Benchmark for Ba4GaON3 (Pbca)

### Volume
| source | value | notes |
|---|---|---|
| DFT-r2SCAN | 21.27 Å³/atom | calculated |
| lab | 22.03 Å³/atom | 293 K, diffraction |